DFT results

crystal & space group & case & theory & remark & result & measured \\
\hline
Zn$_3$NiZr$_2$(10-10) & No. 194 & 13.2 Å thin film & GGA-PBEsol & - & surface energy per unit area 1.78 J/m^2 & - \\
VBr$_2$I & No. 63 & - & LDA & - & density of states within about 0.4 eV of the Fermi energy 0.675 states/eV per atom; spin polarization around the Fermi energy 84.86 %; maximum spin magnetic moment on a single atom 2.066 μ_B & - \\
Al$_4$YLaCa$_2$Si$_4$ & No. 12 & - & LDA & - & density of states within about 0.4 eV of the Fermi energy 0.426 states/eV per atom & - \\
Cr$_8$BC$_3$ & No. 5 & - & PET-OMat-S (machine-learned potential) & - & cell volume per atom 9.0 Å3/atom & - \\
AuAgSb & F-43m & (110) surface, 13.6 Å film & optB86b-vdW & - & workfunction 4.82 eV & - \\
Ni$_4$La$_2$MgGe$_3$ & No. 115 & neutral La vacancy, supercell size: 30 atoms & r²SCAN & - & avg. 1NN radial relaxation around the defect (+ outward, − inward) -0.041 Å; largest displacement of a host atom 0.316 Å & - \\
NbO2I & Pnma & - & HSE06+D3(BJ) & - & theoretical smallest valence-to-conduction band gap at the same k-point 1.944 eV; 50th-percentile optical transition energy 6.085 eV & - \\
GaAg$_2$S$_3$(0 1 0) & No. 9 & 6.0 Å thin film & PET-OMat-S (machine-learned potential) & - & surface energy per unit area 0.38 J/m^2 & - \\
InAg$_2$Zr(1 1 0) & No. 99 & 9.0 Å thin film & LDA & - & density of states within about 0.2 eV of the Fermi energy 0.806 states/eV per atom & - \\
Y6AsSe5 & C2/m & neutral Se vacancy (site 2 of 3), 36-atom cell & r²SCAN & - & density of states within about 0.4 eV of the Fermi energy 0.469 states/eV per atom & - \\
TiPd4 & I4/m & - & r2SCAN-L & doubtful: it includes the strain energy of another functional's geometry & ΔH$_f$ -0.44 eV per atom & - \\
GaZr$_4$Si & - & (101) surface slab, thickness t ≈ 8 Å (ordered-cell indices) & rev-vdW-DF2 & - & theoretical energy gap 0.00 eV & - \\
ScHf2Al3 & Imma & - & PET-OMAD-S (machine-learned potential) & - & G$_{VRH}$ 55.59 GPa; isotropic Young's modulus in the Voigt–Reuss–Hill (VRH) scheme 139.8 GPa; largest normal-mode wavenumber at the simulation cell's Brillouin-zone center 319.6 1/cm; VRH Poisson's ratio 0.258; v$_L$ (polycrystal) 4.857 km s⁻¹; transverse acoustic velocity v$_T$ in polycrystalline form 2.775 km s⁻¹ & - \\
HfS2 & - & Ti substituting for Hf in a sheet, 11.1% Ti & sX-LDA & - & electron affinity χ 5.43 eV & - \\
Ni$_2$Co$_7$Ir & No. 12 & - & HSE & doubtful: it includes the strain energy of another functional's geometry & ΔH$_f$ -0.08 eV per atom & - \\
Ta$_2$Se & No. 129 & 2D sheet, 1 ML & rMS-RPBEl & doubtful: it includes the strain energy of another functional's geometry & ΔH$_f$ -0.41 eV per atom & - \\
GaS(0 0 1) & No. 58 & 10.9 Å thin film & mTASK & - & electron affinity χ 3.26 eV & - \\
MgTeMoO$_6$ & No. 18 & - & EV93 & doubtful & m$_h$* (harmonic average over directions) 3.673 m0 & - \\
Cu$_6$PtNi$_3$Sc$_6$ & No. 174 & - & PET-OMat-S (machine-learned potential) & - & transverse acoustic velocity v$_T$ in polycrystalline form 2.248 km s⁻¹; Debye characteristic temperature from elastic data 297.5 K & - \\
InYO$_3$ & No. 185 & La on the Y site (site 2 of 2), substitution level 1/6 & HSE & - & substitutional energy 0.45 eV & - \\
SrN6 & Fddd & neutral N vacancy (3-fold site), 56-atom cell & vdW-DF-cx & - & theoretical width of the largest electronic gap close to E$_F$ 3.535 eV; theoretical HOMO-LUMO energy gap ΔE$_{HL}$ 0.200 eV & - \\
ReSTe & No. 119 & - & r²SCAN & - & lattice parameter along the a axis 7.167 Å; unit-cell parameter c 10.13 Å & - \\
Ga$_7$InP$_6$As$_2$ & No. 8 & Al on the Ga site (site 4 of 7), 7.14% Al-doped & HSE & - & theoretical width of the largest electronic gap close to E$_F$ 1.938 eV; theoretical HOMO-LUMO energy gap ΔE$_{HL}$ 1.938 eV & - \\
MoLu$_2$O$_6$ & No. 121 & - & r²SCAN & - & electron effective mass 2.64 m0 & - \\
Sn$_4$Pb$_4$Se$_3$Te$_5$ & No. 8 & Ge on the Pb site (site 1 of 3), substitution level 1/8 & r2SCAN+rVV10+SOC & doubtful: it includes the strain energy of another functional's geometry & substitutional energy 0.90 eV & - \\
K$_2$Rb$_2$OBr$_2$ & No. 139 & neutral interstitial K, 35-atom cell, chemical potentials of the pure elements & HSE & doubtful: it includes the strain energy of another functional's geometry & formation energy E$_f$ 1.82 eV & - \\
Cu$_2$GeSSe$_2$(0 1 0) & No. 44 & 11.5 Å thin film & mBEEF & doubtful: it includes the strain energy of another functional's geometry & surface energy per unit area 0.18 J/m^2 & - \\
ZnCd$_2$MgSe$_4$ & No. 156 & Bi on the Se site (next to 3 Mg and 1 Zn), substitution level 1/16 & r2SCAN+D3(BJ) & doubtful: the moment doesn't fit the electron count, so bands are partly filled on this k-mesh & theoretical width of the largest electronic gap close to E$_F$ 0.390 eV; theoretical HOMO-LUMO energy gap ΔE$_{HL}$ 0.000 eV & - \\
SnInPd$_3$(1 0 0) & No. 12 & 4.9 Å thin film & r²SCAN & doubtful & density of states within about 0.2 eV of the Fermi energy 0.597 states/eV per atom & - \\
Sb$_3$AsS$_6$ & - & 2D sheet & HSE & doubtful: it relaxed to a cell whose proportions differ from the given one's by over 8% & theoretical width of the largest electronic gap close to E$_F$ 1.696 eV; theoretical HOMO-LUMO energy gap ΔE$_{HL}$ 1.696 eV & - \\
AsP & No. 166 & 2D sheet, 1 ML & HSE06+D3(BJ) & - & theoretical smallest valence-to-conduction band gap at the same k-point 2.913 eV & bulk P0.5As0.5 (alloy, Cmce): band gap 0.26 eV (absorption edge from polarised infrared reflection) \\
Ga$_4$Au$_3$IrLa$_2$ & No. 115 & neutral Au vacancy (5-fold site), supercell size: 30 atoms & BEEF-vdW & - & density of states within about 0.4 eV of the Fermi energy 0.636 states/eV per atom & - \\